First-principles data

PdPt4Co in P4/mmm, tetragonal by v2-sregTM -> net spin moment 0.55 μ_B/atom
V4SiSe8 in F-43m by PBEsol -> net spin moment 0.31 μ_B/atom
GaFeMn2 in Fm-3m, cubic by rVV10 -> net spin moment 1.74 μ_B/atom; vs measured: GaFeMn2 (tetragonal Heusler (D0_22-type), I4/mmm): saturation moment per atom = 0.1775 μB (5 K, magnetometry)
CeC2, slab cut parallel to the (110) plane, thickness ≈ 10 Å, Sr substituted for the outermost Ce by r2SCAN -> net spin moment 0.14 μ_B/atom
Cu2NiCo3(11-20) in P-6m2, hexagonal, 3.7 Å slab by HISS -> net spin moment 1.21 μ_B/atom
SrMnZrN3, (110) film, about 9 Å thick (on the ordered crystal's own axes), with Ca for the outermost Sr by PBEsol -> net spin moment 0.17 μ_B/atom
Tl2VF4 in I4/mmm, tetragonal by BEEF-vdW -> net spin moment 0.41 μ_B/atom
Cu5AgPt4, slab cut parallel to the (101) plane, thickness ≈ 8 Å, indexed as {501} in the underlying tetragonal cell, Co substituted for the outermost Cu by PBEsol -> net spin moment 0.15 μ_B/atom
GdMg6Ca in P-6m2, hexagonal by HSE06 -> net spin moment 1.03 μ_B/atom
Al6Ni2Co3Rh(001) in C2/m, monoclinic, 12.2 Å slab by HSE06 -> net spin moment 0.33 μ_B/atom
WHfMn2O8 in Cmmm, orthorhombic by r2SCAN (remark: not the ground state) -> net spin moment 0.67 μ_B/atom
CeNaSe2 in R-3m, rhombohedral by HSE06 -> net spin moment 0.25 μ_B/atom
AlCuCo in P21/m, monoclinic by HSE03 -> net spin moment 0.60 μ_B/atom
Al3NiCo3 in R3m, rhombohedral by r2SCAN -> net spin moment 0.67 μ_B/atom
Fe2Co3 in R-3m, (10-11) surface, 6.4 Å film by PBEsol (remark: not the ground state) -> net spin moment 2.07 μ_B/atom
BiMnCa2O6(010) in C2/m, monoclinic, 11.1 Å slab by r2SCAN (remark: not the ground state) -> net spin moment 0.28 μ_B/atom
Mn3Co in P63/mmc, (0001) surface, 5.8 Å film by LDA (remark: doubtful) -> net spin moment 0.80 μ_B/atom
CrBa2O3F in P4/nmm, tetragonal by r2SCAN -> net spin moment 0.43 μ_B/atom
TbRbS2 in R-3m, rhombohedral by HISS -> net spin moment 1.50 μ_B/atom
CoIrHfSc(110) in F-43m, cubic, 6.7 Å slab by HSE06 -> net spin moment 0.15 μ_B/atom
Pd2Co8Ni in C2/m by r2SCAN -> net spin moment 1.49 μ_B/atom
UPS in P4/nmm, tetragonal by r2SCAN -> net spin moment 0.77 μ_B/atom; vs measured: saturation moment per atom = 0.3433 μB (single crystal, 20 K, vibrating-sample magnetometry)
MoZr2O6 in C2/m, monoclinic by r²SCAN+rVV10 -> net spin moment 0.22 μ_B/atom
GaCr2V2Se8(110) in Imm2, orthorhombic, 5.0 Å slab by HSE06 -> net spin moment 0.69 μ_B/atom
HgGd in Pm-3m, cubic by r2SCAN -> net spin moment 3.89 μ_B/atom
VH4O2ICl in Cm, monoclinic by MS-B86bl (remark: not the ground state; doubtful: it relaxed to a cell whose proportions differ from the given one's by over 8%) -> net spin moment 0.33 μ_B/atom
MnCoPtAl in F-43m, (110) surface, 8.4 Å film by r2SCAN -> net spin moment 1.37 μ_B/atom
Cr4AuGaC2 in P-6m2, (11-20) surface, 5.7 Å film by HSE06 -> net spin moment 1.33 μ_B/atom
InNi5 in Cmmm, orthorhombic by PBEsol -> net spin moment 0.22 μ_B/atom
Co3Nb, slab cut parallel to the (0001) plane, thickness ≈ 14 Å by LDA -> net spin moment 0.26 μ_B/atom
V4SbSe8 in F-43m, cubic by HSE06 -> net spin moment 0.62 μ_B/atom
CoO8Cl2 in R-3, rhombohedral, 2D slab, 2 monolayers by r²SCAN+rVV10 -> net spin moment 0.27 μ_B/atom